RPBE predicts that Ce1 Cu2 Si2 (I4/mmm, no. 139) (remark: in its own antiferromagnetic order) has a net magnetic moment μ of 0.00 Bohr magnetons per atom.

As measured, Pd3 Si1 (Pnma) has a formation enthalpy of -0.655 eV/atom (298 K). revPBE gives Pd3 Si1 (Pnma, no. 62) a formation enthalpy of -0.59 eV per atom.

vdW-DF-cx gives schreibersite (triiron phosphide) a volume of 10.8 A^3/atom.

LAK predicts that B2 YRh (Pm-3m, no. 221) has a spin moment of rhodium of 0.00 Bohr magnetons.

PBE+U predicts that monoclinic perovskite bismuth manganite (C2/c, no. 15) has an ion-clamped dielectric constant of 9.96.

B3LYP predicts that cubanite (CuFe2S3) (Pnma) (remark: in its own antiferromagnetic order) has a net magnetic moment μ of 0.00 Bohr magnetons per atom.

r²SCAN-L gives calcium carbide (I4/mmm, no. 139) a calculated minimum direct band gap of 2.50 eV.

As measured, YS (Fm-3m) has a = 5.496 Å (cubic). r²SCAN gives rock-salt YS (Fm-3m) a unit cell dimension a of 5.527 Å.

RPBE predicts that potassium dimolybdate (P-1, no. 2) (remark: it relaxed far from the starting structure) has an ion-clamped dielectric constant of 2.83.

Experimentally, CaSe (Fm-3m) has a smallest direct gap of 4.9 eV. G₀W₀@r²SCAN, plus r²SCAN's shift by spin-orbit coupling gives B1 calcium selenide (lattice parameters and atomic positions from r2SCAN+rVV10) a calculated minimum direct band gap of 4.91 eV.

Experiment gives CePO4 (P21/c) b = 7.025 Å (powder X-ray diffraction, on the paper's own axes). PBEsol gives monazite cerium phosphate a unit cell dimension a of 6.428 Å, a b of 7.003 Å, a lattice constant c of 8.167 Å and a β of 126.14 degrees.

r²SCAN+rVV10 gives Ba2YInSe5 (Cmc21) a crystal cohesive energy of 4.71 eV per atom.

As measured, CsAg5Te3 (P42/mnm) has a = 14.672, c = 4.601 Å (diffraction). r²SCAN0 predicts that CsAg5Te3 (P42/mnm) has a unit cell dimension a of 14.826 Å and a lattice constant c of 4.619 Å.

r²SCAN+D3 predicts that La1 Os4 Sb12 (Im-3, no. 204) has a net magnetic moment μ of 0.00 Bohr magnetons per atom.

HSE06, corrected for spin-orbit coupling predicts that full-Heusler Pd$_{2}$MnSn has a formation enthalpy of -0.72 eV per atom.

PBE+U predicts that Li2 Mo1 O6 Te1 (P2$_{1}$/c, no. 14) has a unit cell dimension a of 5.421 Å, a b of 13.369 Å, a lattice constant c of 8.546 Å and a β of 124.71 degrees.